Computed values

Compound	Symmetry	Case	experiment	Method	Remark	Result
tetragonal IrLaGe$_{2}$Si	No. 107	-	-	r2SCAN+SOC	-	E$_{f}$ -0.8 eV atom⁻¹
hexagonal HfPo(11$\bar{2}$0)	No. 194	3.7 Å film	-	WC	-	calculated energy band gap 0.0 eV
tetragonal AlAgTe$_{2}$	No. 122	Sn on the Te site, 1 in 16	undoped AlAgTe2 (chalcopyrite, I-42d): band gap = 2.27 eV (direct)	HSE06	doubtful	calculated widest DOS gap near the Fermi level E$_{F}$ 0.969 eV
cubic PtCaRa$_{2}$O$_{6}$	No. 225	-	-	r2SCAN-L	-	density of electronic states g(E) within roughly 0.4 eV on either side of the Fermi level 0.672 states/eV per atom
NbVMoAl	Ama2	-	-	PET-OMAD-S (machine-learned potential)	-	E$_{f}$ -0.2 eV atom⁻¹
rhombohedral PtFe$_{3}$	No. 166	Pd on the Pt site, 1 in 8	-	PBEsol	-	density of electronic states g(E) within roughly 0.4 eV on either side of the Fermi level 0.784 states/eV per atom; spin polarization P close to the Fermi level -43.50 %; total spin moment m$_{s}$ of the cell 68.97 Bohr magnetons; largest local spin magnetic moment μ$_{spin}$ 2.781 Bohr magnetons
monoclinic BaSiSe$_{3}$(001)	No. 12	21.3 Å film	-	PET-OMAD-S (machine-learned potential)	-	surface formation energy 0.1 J/m2
rhombohedral ZnGaInO$_{4}$	No. 160	Sr on the In site, 1 in 4	undoped ZnGaInO4 (R-3m): band gap = 3.27 eV (powder, optical gap)	r2SCAN	-	calculated widest DOS gap near the Fermi level E$_{F}$ 1.911 eV; calculated energy gap between occupied and unoccupied states 0.000 eV